DFT results

Within PET-MAD-S 1.6 (machine-learned potential), ordered Mg0.25Cd0.25Zn0.5S in #6 is found to have a volume of 21.7 Å³ per atom. Within r2SCAN, SiGe in I-4m2 is found to have a volume of 21.5 Å³ per atom. VNbC2 in #123 was studied in PBEsol, where its volume equals 10.1 Å³ per atom. ordered ZnS0.6Se0.4 in #160 (uniaxial strain ε = +1.2% along [1-100]) was studied in LDA, where its volume equals 19.9 Å³ per atom. rock-salt ScS in Fm-3m was studied in LDA, where its volume equals 16.5 Å³ per atom. Experimentally, it has a volume of 17.23 Å³/atom (diffraction). Within PBEsol, ordered TiNbSi1.5Ge0.5 in #25 is found to have a volume of 15.2 Å³ per atom. Within PBEsol, RbLaAsCl in #160 (ε_biax = -1% in the (0001) plane) is found to have a volume of 32.4 Å³ per atom. aluminum fluoride in #221 was studied in LDA, where its volume equals 11.4 Å³ per atom. Measurements on AlF3 (R-3c) find a volume of 10.90 Å³/atom (diffraction). ordered Hg0.5Zn0.5Se in #186 was studied in SevenNet-l3i5+D3(BJ) (machine-learned potential), where its volume equals 26.0 Å³ per atom. Within MACE-MPA-0 (machine-learned potential), Sr4MgTi3O10 in #8 is found to have a volume of 14.4 Å³ per atom. AgBiO2 in #166 (ε_biax = +1% in the (0001) plane) was studied in PET-MAD-S 1.6+D3(BJ) (machine-learned potential), where its volume equals 18.4 Å³ per atom. Within SevenNet-l3i5 (machine-learned potential), AgIn in #123 (ε_biax = +3% in the (110) plane) (remark: doubtful: it relaxed to a cell whose proportions differ from the given one's by over 8%) is found to have a volume of 21.6 Å³ per atom. MnFePd3Ni3 in #38 (ε_biax = -1.5% in the (001) plane) was studied in PBEsol, where its volume equals 12.4 Å³ per atom. Within LDA, TaTiCo6 in #123 (remark: doubtful) is found to have a volume of 11.0 Å³ per atom. yttrium niobate in #13 was studied in SevenNet-l3i5 (machine-learned potential), where its volume equals 12.7 Å³ per atom. Experiment gives YNbO4 (C2/c) a volume of 12.36 Å³/atom (diffraction). Hf3Sn3N8 in #166 was studied in PET-OMAD-S (machine-learned potential), where its volume equals 13.2 Å³ per atom. Cd3B2Ge3C2 in #187 (pressurized to 4.5 GPa) was studied in PBEsol, where its volume equals 14.7 Å³ per atom. ordered In0.75Ga0.125Al0.125N in #6 was studied in PET-OMAD-S (machine-learned potential), where its volume equals 14.4 Å³ per atom. AgCu2In in #216 (pressurized to 6 GPa) was studied in LDA, where its volume equals 14.0 Å³ per atom. Within PET-OMat-S (machine-learned potential), orthorhombic SRO is found to have a volume of 12.4 Å³ per atom. As measured, it has a volume of 12.08 Å³/atom (diffraction). Within PBEsol, thallium chloride in #221 is found to have a volume of 26.6 Å³ per atom. Experimentally, it has a volume of 29.68 Å³/atom (diffraction). ordered Ga1.5Al0.5O3 in #8 (uniaxial strain ε = +2% along [010]) was studied in PBEsol, where its volume equals 10.4 Å³ per atom. Within r2SCAN, D022 NbAl3 in I4/mmm is found to have a volume of 15.7 Å³ per atom. Within MACE-MPA-0 (machine-learned potential), InAl2P3 in #25 (ε_biax = -2.4% in the (010) plane) is found to have a volume of 21.9 Å³ per atom.